In the lab, InP (F-43m) shows a hole mass of 0.6 m_e (298 K, density-of-states), a shear modulus of 33 GPa, a Young's modulus of 89 GPa, a C11 of 102.2 GPa (single crystal, 298 K) and a C12 of 57.6 GPa (cubic ZnS structure). DFT-LDA gives cubic InP (F-43m) a hole conductivity effective mass (directional harmonic mean) of 0.114 m_e, a shear modulus (VRH average) of 33.91 GPa, an E_VRH of 87.78 GPa, a c11 of 100.2 GPa and a c12 of 56.54 GPa. DFT-LDA gives NaCl-type CsH a hole conductivity effective mass (directional harmonic mean) of 0.526 m_e, a shear modulus (VRH average) of 8.01 GPa, an E_VRH of 19.66 GPa, a c11 of 34.09 GPa, a c12 of 0.95 GPa and a c44 of 4.69 GPa. DFT (PBE) predicts that ZrTi2N3 (I4/mmm) has an electronic density of states near the Fermi level (within about 0.2 eV) of 0.372 states/eV per atom. PET-OMAD-S (machine-learned potential) gives NbVB (P3m1) a lowest zone-center optical phonon frequency (negative if imaginary) of 227.2 cm⁻¹. DFT (PBEsol) predicts that B1 MgSe has a cell volume per atom of 20 A^3/atom. As measured, CaSe (Fm-3m) has a highest zone-centre phonon of 168 cm⁻¹ (single crystal, infrared reflection). DFT (PBE) gives rocksalt CaSe (remark: without LO-TO splitting) a maximum zone-center phonon frequency (no LO-TO splitting) of 170 cm⁻¹. Measurements on AlN (P63mc) at ambient pressure find a band gap of 6.0 eV (direct). GW (G0W0@PBE) gives wurtzite AlN (at 4.5 GPa) a calculated min. direct gap of 5.860 eV. MACE-MPA-0 (machine-learned potential) gives HfC2 (P6/mmm) a cell volume per atom of 9 A^3/atom. optB88-vdW predicts that Nb3ZrN4 (P-6m2) (on the lattice of Hf3ZrN4) has a calculated E_gap of 0.0 eV. DFT (PBEsol) predicts that YZnPb (F-43m) has a formation energy per atom of -0.3 eV per atom. In experiments on MgZnO2 (alloy, P63mc), the band gap is 4.5 eV (film). LAK predicts that MgZnO2 (R3m) has a calculated E_gap of 2.4 eV. Experiment gives unstrained Au (Fm-3m) a volume of 16.88 Å³/atom (293 K, diffraction). PET-OMat-S (machine-learned potential) gives Au (Fm-3m) (+1% biaxial strain in the (001) plane) a cell volume per atom of 18 A^3/atom. DFT (PBE) gives D022 VAl3 a cell volume per atom of 15 A^3/atom. PET-MAD-S 1.6 (machine-learned potential) predicts that Al2BAs3 (I-4m2) (-1% biaxial strain in the (110) plane) has a Tr(κ_L)/3 at 300 K of 61.11 W/m·K, a 300 K lattice thermal conductivity (LTC) transverse to the c axis of 69.28 W/m·K and an orientation-averaged phonon thermal conductivity at 300 K for isotopically pure material of 61.69 W/m·K. In experiments on unstrained Sn (Fd-3m), the volume is 34.19 Å³/atom (diffraction). DFT (PBEsol) gives α-Sn (Fd-3m) (+2% uniaxial strain along [111]) a cell volume per atom of 35 A^3/atom. DFT (PBEsol) gives TiNiSi (F-43m) (+2.4% uniaxial strain along [001]) a mass per unit volume of 5.275 g/cm3, an avg. NN distance r_NN of 2.397 Å, a shortest Ni–neighbor distance in the first coordination shell of 2.397 Å, a maximum first-shell Ni–neighbour separation r_max of 2.397 Å and an average transverse strain of -0.651 %. Experimentally, CdS (P63mc) has a band gap of 2.42 eV (bulk). HSEsol predicts that greenockite (CdS) has a calculated E_gap of 2.1 eV. HSE06 hybrid DFT predicts that antifluorite Li2Te has a calculated E_gap of 3.4 eV. DFT (PBEsol) gives In3AlAs4 (P-4m2) a shear modulus (VRH average) of 28.62 GPa, an E_VRH of 73.87 GPa, a c11 of 103.2 GPa, a c12 of 28.98 GPa, a c13 of 45.76 GPa and a c33 of 81.56 GPa. In experiments on Ca2N (R-3m), the volume is 24.02 Å³/atom (298 K, diffraction). PET-OMAD-S (machine-learned potential) gives Ca2N (R-3m) a cell volume per atom of 25 A^3/atom. GFN1-xTB (tight binding) predicts that rocksalt TiC (Fm-3m) (at 9 GPa) (remark: without LO-TO splitting) has a maximum zone-center phonon frequency (no LO-TO splitting) of 414 cm⁻¹. revTPSS predicts that GaAl2BN4 (I-42m) has a formation energy per atom of -1.0 eV per atom. In the lab, Pb (Fm-3m) shows a volume of 30.32 Å³/atom (diffraction). r2SCAN+rVV10 predicts that Pb (Fm-3m) has a cell volume per atom of 31 A^3/atom. When unstrained ZnS (F-43m) is measured, the Young's modulus is 74.5 GPa (Cleartran). When unstrained ZnS (sphalerite, F-43m) is measured, the Poisson's ratio is 0.29 (CVD material) and the longitudinal speed of sound is 5.31 km/s (mean value for mineral). When unstrained ZnS (β, F-43m) is measured, the shear modulus is 31.2 GPa. DFT (PBEsol) predicts that zincblende ZnS (+0.75% uniaxial strain along [111]) has a shear modulus (VRH average) of 34.56 GPa, an E_VRH of 90.39 GPa, an E_strain of 0.219 meV/atom, a Hill-averaged Poisson ratio of 0.308 and a longitudinal acoustic velocity (polycrystalline average) of 5.440 km/s. When NaCl (Fm-3m) at ambient pressure is measured, the band gap is 8.7 eV (single crystal, direct). GW (G0W0@PBE) gives rock-salt NaCl (Fm-3m) (at 2 GPa) a calculated E_gap of 8.3 eV. DFT (PBEsol) predicts that NbFeSb (F-43m) has a shear modulus (VRH average) of 87.29 GPa, an E_VRH of 226.2 GPa, a c11 of 342.0 GPa, a c12 of 105.4 GPa and a c44 of 71.08 GPa. DFT (PBEsol) predicts that Zr2VN3 (P-3m1) (remark: doubtful) has a formation energy per atom of -1.6 eV per atom. DFT (PBEsol) predicts that HfTa2C3 (P-3m1) has a bulk resistivity × MFP, basal plane of 10.44 10⁻¹⁶ Ω m², a ρλ along the c-axis of 10.82 10⁻¹⁶ Ω m², a Hill-averaged Poisson ratio of 0.208, a longitudinal acoustic velocity (polycrystalline average) of 6.602 km/s, a transverse wave speed c_T in a polycrystalline solid of 4.009 km/s and an elastic Debye temperature θ_D of 587.4 K. DFT (PBEsol) gives HfSiC2 (P3m1) (-1.6% biaxial strain in the (0001) plane) an incompressibility of 182 GPa. DFT-LDA predicts that VFe2Cd (Fm-3m) has a cell volume per atom of 12 A^3/atom. DFT (PBE) predicts that Ti2NbCN2 (I4/mmm) (on the lattice of Ti2HfCN2) has an electronic density of states near the Fermi level (within about 0.2 eV) of 0.369 states/eV per atom. When unstrained ZnTe (F-43m) is measured, the volume is 28.22 Å³/atom (diffraction). revPBE+D3(BJ) predicts that cubic ZnTe (-3.6% biaxial strain in the (001) plane) has a cell volume per atom of 27 A^3/atom.